Measurements on RbScSe2O6 (P63mc) find an optical gap of 4.9 eV (298 K, UV-vis diffuse reflectance). According to B3LYP, hexagonal RbScSe$_2$O$_6$ in P6$_3$mc has a calculated bandgap energy of 6.19 eV.
According to PBE0, KNb3O8 in Cmcm (on the r2SCAN structure) has a calculated smallest direct band-gap energy E$_g$,dir of 5.01 eV.
Experiment gives ReCl3 (R-3m) a volume of 26.13 Å³/atom (diffraction). At the vdW-DF3-opt2 level, ReCl3 in R-3m shows an atomic volume of 25.3 Å3/atom.
As measured, Ni2NbSn (Fm-3m) has a volume of 14.74 Å³/atom (diffraction). According to AM05, Ni2NbSn in Fm-3m has an atomic volume of 14.3 Å3/atom.
As measured, InLiS2 (Pna21) has a volume of 22.43 Å³/atom (diffraction). According to r2SCAN+rVV10, orthorhombic InLiS$_2$ has an atomic volume of 22.5 Å3/atom.
In experiments on NbSbO4 (Pna21), the volume is 13.47 Å³/atom (diffraction). At the RPBE level, orthorhombic NbSbO$_4$ in Pna2$_1$ shows an atomic volume of 14.9 Å3/atom.
At the PBE+D3 level, monoclinic Ti$_6$Na$_2$O$_{13}$ in C2/m shows an a-axis lattice constant of 15.067 Å, a length of lattice vector b of 3.733 Å, a length of lattice vector c of 9.224 Å and a β of 98.92 deg.
At the RPBE level, chalcopyrite SnCdAs$_2$ shows a bulk modulus of 42 GPa.